{"formula": "WPtS4", "sg": "P2/m", "xc": "rVV10", "volume [Å³ per atom]": 19.7}
{"formula": "BN", "sg": "P6̄m2", "case": "+0.75% [11̄00]/[0001] shear strain", "xc": "GFN1-xTB (tight binding)", "remark": "doubtful: differences from other cells or methods may come from unequal k-meshes, smearings or other settings; without LO-TO splitting", "top optical phonon [cm⁻¹]": 1255, "measured": "unstrained BN (hexagonal, AA' stacking, P63/mmc): highest zone-centre phonon 1366 cm⁻¹ (Raman spectroscopy)"}